Benchmark for o-YbMnO3

Volume. Calculations give 11.09 Å³/atom with HSE06, 10.95 Å³/atom with r2SCAN+U and 10.78 Å³/atom with r2SCAN. In the lab it is 11.02 Å³/atom (diffraction).